Computed values

Crystal	Symmetry	System	Theory	Volume [Å³ per atom]	experimental value
nickeline (NiAs)	P6₃/mmc	-2% equibiaxial strain in (0001)	DFT-PBEsol	13.6	unstrained NiAs (P63/mmc): volume 14.07 Å³/atom (diffraction)